Calculations on Rb3Ta(O2)4 in I-42m with r²SCAN yield a cell volume per atom of 17 Å^3/atom. In the lab, it shows a volume of 16.76 Å³/atom (diffraction).

With r²SCAN, we obtain for BaSr2Al5 in P63/mmc a formation energy of -0.3 eV atom⁻¹.

With r²SCAN+U, we obtain for Cu2SrO3 in Cmmm, #65 a cell volume per atom of 13 Å^3/atom.

Calculations on Pd7Mn3 in Cmmm, #65 with r²SCAN yield a G-modulus of 56 GPa and a Young's modulus of 151 GPa.

With LDA, we obtain for VMo5 in Cmmm a G-modulus of 122 GPa and a Young's modulus of 319 GPa.

With r²SCAN, we obtain for Sc3Ag4Al4 in Immm a magnetization M of 0.0 μB per atom.

Calculations on Ag2SnSeS2 in Imm2 (start: HSE06) with G₀W₀@HSE06 yield a lowest direct QP gap from one-shot GW starting from HSE06 of 0.75 eV and a smallest vertical gap relative to the band gap E_g, both from HSE06-based G₀W₀ of 0.02 eV.

With GGA-PBEsol, we obtain for In2NiCa in Cmcm, #63 a B_0 of 66 GPa.

Calculations on Sn3AlLa3 in C2/m, #12 with r²SCAN yield a maximum on-site magnetic moment of 0.13 μB, a saturation magnetic polarisation J_s of 0.03 T and a magnitude of the spin polarization at the Fermi level of 3 %.

With RPBE, we obtain for the (010) surface of Pr2Ru3Ge5 in Ibam a RPBE adsorption energy of H of -0.23 eV, a RPBE adsorption energy of N of 0.31 eV and a RPBE adsorption energy difference E_ads(H) − E_ads(N) of -0.539 eV.

With r²SCAN, we obtain for ZrRb2As2 (010) in Ibam, #72 a surface energy σ of 0.2 J m-2.

With r²SCAN, we obtain for YBrF2 in R-3m, #166 a G-modulus of 14 GPa and a Young's modulus of 36 GPa.

With r²SCAN, we obtain for ZnSr4Si3 in Pmm2, #25 a ρ_calc of 3.60 g/cm³, an E_compound − E_competing phases of 51 meV per atom, a cohesive energy of the solid of 3.29 eV atom⁻¹ and a DOS(E_F) of 0.34 per eV per atom.

Calculations on Co6Fe (110) in I4/mmm, #139 with r²SCAN yield a surface energy σ of 2.5 J m-2.

Calculations on K2HfO3 in P63/mcm with r²SCAN+rVV10 yield a formation energy of -2.8 eV atom⁻¹.

Calculations on γ-titanium aluminide in P4/mmm, #123 with r²SCAN (remark: the magnetic order is undecided) yield a maximum on-site magnetic moment of 0.36 μB, a saturation magnetic polarisation J_s of 0.00 T, a magnitude of the spin polarization at the Fermi level of 0.00 % and an energetic preference for ferromagnetism over the lowest-lying alternative ordering of -1.1 meV per magnetic atom.

Calculations on CrCa8Ge7O24 in P-1, #2 with r²SCANh yield a formation energy of -2.5 eV atom⁻¹.

With r²SCAN, we obtain for CoNdSi2 in Cmcm, #63 a B_0 of 125 GPa.

Calculations on NiSeO4 in Cmcm with r²SCAN yield a formation energy of -0.9 eV atom⁻¹.

Calculations on SnKSb (0001) in P63mc, #186 with r²SCAN+rVV10 (remark: may be polar) yield a surface energy σ of 0.7 J m-2.

With r²SCAN, we obtain for half-Heusler BiNiSc a ρ_calc of 8.67 g/cm³, an E_compound − E_competing phases of -136 meV per atom and a cohesive energy of the solid of 4.36 eV atom⁻¹.

Calculations on Zn8TeO15 in R3, #146 with r²SCANh yield a formation energy of -0.7 eV atom⁻¹.

With r²SCAN, we obtain for AlCd2CuS4 in I-4, #82 a cell volume per atom of 22 Å^3/atom.

With GGA-PBEsol, we obtain for AlZr2N MAX phase (20-21) a surface energy σ of 1.9 J m-2.

With r²SCAN, we obtain for GaNaSiO4 in Pna21, #33 an ion-clamped dielectric constant (r²SCAN) of 2.53.

With r²SCAN, we obtain for PdLaNaO3 in P-1, #2 a formation energy of -2.0 eV atom⁻¹.

Calculations on In3Te in Imma with HSE yield a calculated electronic band gap of 0.0 eV.

Calculations on Os6Ca4O19 in I23, #197 with r²SCAN yield a magnetization M of 0.0 μB per atom.

With HSE, we obtain for YInO3 (yttrium indium oxide) in Ibca, #73 a formation energy of -2.6 eV atom⁻¹.

With r²SCAN, we obtain for Zr4BN2 in P4122 a cell volume per atom of 15 Å^3/atom.

With RPBE, we obtain for SnCo (0001) in P6/mmm, #191 (no spin) a surface energy σ of 1.0 J m-2.

Calculations on a phosphorus dopant on a sulfur site (P_{S}) in Nd3NS3 in Pnma, #62 with r²SCAN+rVV10, against HSE06's band edges (remark: 4f levels left out) yield a donor CTL below the CB minimum of 1.18 eV and a dopant acceptor level above the VBM of 0.76 eV.